MgZn2O3 in Cmc21, +0.8% uniaxial strain along [010] by HSE06@PBE -> calculated bandgap energy 3.06 eV [experiment: MgZn2O3 (alloy, P63mc): band gap = 3.99 eV (film, optical transmission)]
LiBiO₃ in #167 by PBEsol -> min. optical phonon freq. at Γ (imag. as negative) -172.2 cm-1
CoPdF₄ in #65, +1% (001) biaxial strain by PBE -> volume 13.3 Å³/atom
K₂AgF₄ in #12 by PBE -> formation energy -2.04 eV per atom